Calculated properties

1. W₈CoNiSi₂ (No. 89), (001) biaxial strain, ε = -3%: MACE-MPA-0 (machine-learned potential) volume 13.8 Å³ per atom
2. Pr₃Co₇B₂ (No. 194): PBE volume 13.9 Å³ per atom
3. Ta₄WC₅ (No. 166): MACE-MPA-0 (machine-learned potential) volume 11.0 Å³ per atom
4. TaCuAl10 (R-3): r²SCAN volume 15.6 Å³ per atom
5. In₄Al₂N₃As₃ (No. 25), (001) biaxial strain, ε = -1%: MACE-MPA-0 (machine-learned potential) (remark: doubtful: it relaxed to a cell whose proportions differ from the given one's by over 8%) volume 19.4 Å³ per atom
6. Ag₂ZrWO₆ (No. 148): PBEsol volume 12.2 Å³ per atom
7. rutile SnO₂ (No. 136), (110) biaxial strain, ε = +2.4%: rigid-ion Morse (force field) volume 12.4 Å³ per atom [lab value: unstrained SnO2 (P42/mnm): volume 11.91 Å³/atom (diffraction)]
8. AlB6Sb7 (Fmm2): PBE+D3(BJ) volume 22.1 Å³ per atom
9. marcasite-type FeSe₂: PBE volume 16.9 Å³ per atom [lab value: volume 16.61 Å³/atom (diffraction)]
10. Cd5Hg3Te8 (Cm): PBE volume 36.2 Å³ per atom
11. HgZnS₂ (No. 156), (11-20) biaxial strain, ε = +3%: PET-OMat-S (machine-learned potential) volume 24.2 Å³ per atom
12. ε-FeSi-type NiSi, uniaxial [110] strain of -1.5%: PBE volume 11.5 Å³ per atom [lab value: unstrained NiSi (Pnma): volume 12.10 Å³/atom (diffraction)]
13. MgAgCd2 (Fm-3m): PBE volume 20.2 Å³ per atom
14. MgCdScGa₃O₈ (No. 160): MACE-MPA-0 (machine-learned potential) volume 11.7 Å³ per atom
15. WMoO6 (P21/m): rev-vdW-DF2 volume 12.7 Å³ per atom
16. NiSi₂ (No. 225): PBE volume 13.4 Å³ per atom [lab value: volume 13.17 Å³/atom (diffraction)]
17. Ni₆InBi (No. 25): LDA volume 12.5 Å³ per atom
18. LiScS2 (R-3m), -2% biaxial strain in the (0001) plane: PET-OMAD-S+D3(BJ) (machine-learned potential) volume 16.0 Å³ per atom
19. sinoite (Si₂N₂O), (001) biaxial strain, ε = -1.2%: PBE volume 12.0 Å³ per atom [lab value: unstrained Si2N2O (Cmc21): volume 11.76 Å³/atom (diffraction)]
20. ReRu₉ (No. 187), (0001) biaxial strain, ε = -1%: MACE-MPA-0 (machine-learned potential) volume 13.8 Å³ per atom
21. AsI₃ (No. 148), at 1.5 GPa: rev-vdW-DF2 volume 34.1 Å³ per atom [lab value: AsI3 (R-3) at ambient pressure: volume 40.19 Å³/atom (diffraction)]
22. Ga₃PSb₂ (No. 156), at 1.5 GPa: PBE+rVV10L volume 25.7 Å³ per atom
23. MnGeO₃ ilmenite: SevenNet-l3i5 (machine-learned potential) volume 10.9 Å³ per atom [lab value: MnGeO3 (Pbca): volume 12.20 Å³/atom (diffraction)]
24. GeSi₅N₈ (No. 6), (001) biaxial strain, ε = +1.6%: PET-OMat-S (machine-learned potential) volume 11.2 Å³ per atom